At the DFT-r2SCAN level, K2Li2TiSe4 (P2/c) shows a magnetic moment of 0.00 Bohr magnetons per atom. At the DFT-r2SCAN level, cubic Laves phase Au2Na shows an average volume per atom of 20.1 Å^3/atom. As measured, it has a volume of 20.16 Å³/atom (diffraction). At the DFT-r2SCAN level, K4BaP2 (R-3m) shows a magnetic moment of 0.00 Bohr magnetons per atom. At the r²SCAN+D4 level, Cu4SI2 (C2) shows an E_f of -0.15 eV per atom.